Computed values

We ran r²SCAN+rVV10 on rhombohedral K3TaSeS3 (space group #161) and found that its shear elastic modulus is 8 GPa and its elastic modulus (E) is 21 GPa.
When trigonal CaMg2Bi2 (space group #164) is calculated with DFT (r2SCAN), the volume per atom is 30.1 Å^3/atom. When it is measured, the volume is 29.57 Å³/atom (173 K, diffraction).
We ran hybrid DFT (HSE06) on hexagonal InGePS (space group #186) and found that its n-type Fermi surface complexity factor Nv*K* from HSE06 is 12.4, its HSE06 electron effective mass along the lightest direction is 0.32 m_e, its HSE06 electron effective mass along the heaviest direction is 1.18 m_e, its HSE06 minimum direct CB1–CB2 splitting near the CBM is 0.00 eV, its assured Nv*K* for electrons (HSE06) is 2.9 and its assured DOS mass md* for electrons from HSE06 is 0.73 m_e.
When Cu2FeRhO4 (space group P2/m) is calculated with r²SCAN+U, the bulk modulus B0 is 168 GPa.
When CdBi4 (space group R-3m) is calculated with r²SCAN+rVV10, the formation energy is 0.07 eV per atom.
We ran DFT (r2SCAN) on hexagonal ScWC2(11-28) surface (space group #194) and found that its workfunction is 4.05 eV.
When trigonal Be3PoTe2 (space group #156) (temperature: 300) is calculated with Boltzmann equation in PET-MAD, on a structure that the potential relaxed and DFT didn't, the proportion of lattice thermal conductivity due to interband phonon tunnelling at 300 K (Boltzmann transport, machine-learned interatomic potential) is 0.29 %, the 4ph share of the total scattering rate of heat-carrying phonons at 300 K (phonon BTE with an ML potential) is 10.8 %, the phonon mean free path at 50% cumulative lattice thermal conductivity at 300 K (BTE, machine-learning potential) is 137.4 nm, the phonon thermal conductivity along a at 300 K from the BTE with MLIP force constants is 44.45 W m⁻¹ K⁻¹, the κ_lat along the b axis at 300 K from the phonon Boltzmann equation with a machine-learned potential is 44.45 W m⁻¹ K⁻¹ and the κL along c at 300 K (MLIP-BTE) is 28.09 W m⁻¹ K⁻¹.
When Bi7Te (space group R-3m) is calculated with r²SCAN+rVV10, the formation energy is -0.05 eV per atom.
When CaFe3Ti4O12 (space group Im-3) is calculated with r²SCAN+U, the formation energy is -2.78 eV per atom.
When orthorhombic SiC (space group #62) is calculated with G₀W₀@r²SCAN, the theoretical smallest direct gap from G0W0 with spin-orbit coupling is 3.66 eV and the theoretical minimum direct gap minus fundamental gap from G0W0 with spin-orbit coupling is 0.00 eV.
We ran DFT (r2SCAN) on trigonal ScAl5N5 (space group #156) and found that its volume per atom is 11.4 Å^3/atom.
We ran DFT (r2SCAN) on orthorhombic VB4 (space group #71) and found that its crystallographic density Dx is 4.00 g/cm^3, its energy relative to competing phases is 144 meV per atom, its cohesive energy per atom is 6.21 eV per atom and its Fermi-level density of states is 0.31 per eV per atom.
When orthorhombic Fe5CoB2(001) surface (space group #31) is calculated with DFT (r2SCAN), the γ_surf is 2.52 J m-2.
When tetragonal Ag2CdGeTe4 (space group #82) (temperature: 900, bands: hse06, carriers: holes, doping: 19) is calculated with strained cells' stresses (r²SCAN), the P-wave modulus M as provided to AMSET is 62 GPa.
We ran HSE06+D3 on triclinic C10H17 (space group #2) and found that its theoretical band gap is 3.58 eV.
We ran AMSET without the carriers' screening of phonons (r²SCAN's bands fitted to HSE06's, with spin-orbit coupling) on tetragonal AgInSiTe4 (space group #82) (temperature: 900, bands: hse06, carriers: electrons, doping: 19) and found that its electron mobility at 900 K (AMSET) is 21 cm²/(V s), its AMSET-calculated n-type mobility at 900 K along the axis with the second-highest mobility is 24 cm²/(V s), its Fröhlich scattering fraction for electrons in the impurity-free crystal at 900 K is 87 %, its inverse electron lifetime due to polar phonons in the impurity-free crystal at 900 K is 121.7 per ps, its AMSET-calculated mobility at 900 K for an electron concentration of 10¹⁹ cm⁻³ is 18 cm²/(V s) and its n-type electrical conductivity from AMSET at a carrier density of 10¹⁹ cm⁻³ and T = 900 K is 29 S/cm.
We ran HSEsol, of the electrons alone, at long wavelengths on hexagonal MoO3 (space group #173) and found that its refraction index is 2.276 and its birefringence Δn is 0.112. In the lab, MoO3 (Pnma) shows a refractive index of 2.3.
When orthorhombic In2Se3 (space group #33) is calculated with r²SCAN+rVV10, the formation energy is -0.67 eV per atom. Experimentally, In2Se3 (phase not stated) has a formation enthalpy of -82 kcal/mol (298 K).
When LiMgTaO3 (space group Imm2) is calculated with r²SCAN+rVV10, for the best-conducting or the mean polarisation, the threshold energy for interband transitions to give ε″ = 1 (most conductive or averaged polarisation) is 0.33 eV and the lowest plasmon energy ħω_p (highest-conductivity or averaged polarization) is 2.79 eV.
When cubic MgHg3Se4 (space group #215) is calculated with r²SCAN+rVV10, the net magnetization is 0.00 μ_B/atom.
When triclinic FeN4 (space group #2) is calculated with DFT (r2SCAN), the volume per atom is 7.5 Å^3/atom.
When monoclinic La2TaNbO8 (space group #8) is calculated with DD-r²SCANH with spin-orbit coupling, the DD-r²SCANH direct–fundamental gap difference Eg,dir − Eg is 0.18 eV.
We ran hybrid DFT (HSE06) on monoclinic LiAgTiO3 (space group #12) and found that its theoretical minimum direct energy gap is 3.23 eV, its theoretical fundamental gap including spin–orbit effects is 3.18 eV, its crystallographic density Dx is 5.27 g/cm^3 and its energy relative to competing phases is 4 meV per atom.
We ran r²SCAN+D4 on monoclinic Bi2Ge4Se7 (space group #8) and found that its volume per atom is 25.4 Å^3/atom.